Computed values

HSE gives Rb₄Sb₂Zn (R-3m) an E_f of -0.5 eV/atom.
PBEsol+D3 gives Ca₂HgP₂ (I4/mmm) an E_f of -0.8 eV/atom.
PET-OMat-S (machine-learned potential) gives LaTiGaGe2 (I-4m2) a shear modulus (VRH average) of 36.88 GPa, an E_VRH of 95.22 GPa, an elastic stiffness constant C11 of 124.6 GPa, an elastic stiffness constant C12 of 66.90 GPa, an elastic stiffness constant C13 of 48.55 GPa and an elastic stiffness constant C33 of 110.7 GPa.
r²SCAN gives MnPt3Ga2 (P-3m1) (remark: not the ground state) a DOS within ~0.2 eV of E_F of 0.352 states/eV per atom, a spin polarization near the Fermi level of 2.56 % and a max. atomic spin moment m_s of 4.207 μB.
HSE gives MgZnO2 (I41/amd) (-2.25% biaxial strain in the (001) plane, other dimensions held) a theoretical electronic band gap of 3.9 eV. As measured, Mg0.5Zn0.5O (alloy) has a band gap of 4.5 eV (film, metastable solid solution).
LDA predicts that 1T-S₂V has a magnetic moment of 0.0 μB/atom.
r²SCAN predicts that Al₃CuP₂Se₂ (P-4m2) has an effective mass of electrons of 0.41 m₀.
optPBE-vdW gives ordered YCoSi₀.₅Ge₀.₅ (Imma) a DOS within ~0.4 eV of E_F of 0.933 states/eV per atom and an energy of mixing ΔE_mix (reference states: YCoSi and YCoGe, both in space group P4/nmm) of 1.180 meV atom⁻¹.
LDA gives AlPd₄Zn₃ (I4/mmm) an E_f of -0.7 eV/atom.
r2SCAN-L predicts that SrCaO4 (C2) has an orientationally averaged effective hole mass (harmonic average) of 1.649 m₀.
HSE gives YAgS2 (Pmm2) (remark: doubtful) a theoretical electronic band gap of 0.3 eV.
r2SCAN-L predicts that HfZrRh4 (F-43m) has an atomic volume of 16 Å3/atom.
HSE gives MgRh₅ (R32) an elastic stiffness constant C33 of 395.5 GPa, an elastic stiffness constant C44 of 60.77 GPa, a Voigt-Reuss-Hill Poisson ratio ν_VRH of 0.331, a speed of sound (longitudinal, polycrystalline) of 5.648 km/s, a speed of sound (shear waves, polycrystal) of 2.838 km/s and a Θ_D (elastic) of 394.9 K.
HSE predicts that AgLi2LaP2 (P-3m1) (on the lattice of NaLi2LaP2) has a theoretical direct band gap of 1.022 eV.
r²SCAN gives C₂CrNb (Pmm2) a ρ_calc of 7.053 g/cm^3, an average nearest-neighbor distance of 2.113 Å, a cell length a of 2.757 Å, a unit-cell parameter b of 2.909 Å, a unit cell dimension c of 4.959 Å and an average distance from the Cr site to its 6 nearest neighbors of 2.104 Å.
HSE gives AlGa3S4Te2 (Cm) an E_f of -0.8 eV/atom.
HSE predicts that CdGeLi₂Se₂Te₂ (Fmm2) (under biaxial strain of -1% in the (010) plane) has a cell length a of 8.314 Å, a unit-cell parameter b of 8.773 Å, a unit cell dimension c of 11.98 Å, a ρ_calc of 4.652 g/cm^3, an average nearest-neighbor distance of 2.506 Å and a minimum first-shell coordination distance d_min of Cd of 2.714 Å.
GGA-PBEsol gives CHgN₂ (R-3m) an atomic volume of 14 Å3/atom. In the lab, CHgN2 (P21/c) shows a volume of 15.25 Å³/atom (diffraction).
GGA-PBEsol predicts that Cd4PbSTe4 (R3m) has an atomic volume of 34 Å3/atom.
SevenNet-0 (machine-learned potential) predicts that BeHg₃Te₄ (P3m1) has a min. optical phonon freq. at Γ (imag. as negative) of 14.62 cm⁻¹.
rev-vdW-DF2 predicts that B₄MoTa₂Zr (Pmm2) (remark: doubtful: it includes the strain energy of another functional's geometry) has an E_f of -0.7 eV/atom.
r²SCAN gives Pb₂S₃Zn (Cmcm) an effective mass of electrons of 0.42 m₀.
evGW0@r2SCAN gives Pb3SeTe2 (P-3m1) a theoretical electronic band gap of 1.0 eV.
r2SCAN+rVV10+SOC predicts that Cl₂LiTl (Cmcm) (lattice parameters set to LiTlBr₂ values) has a theoretical direct band gap of 3.892 eV.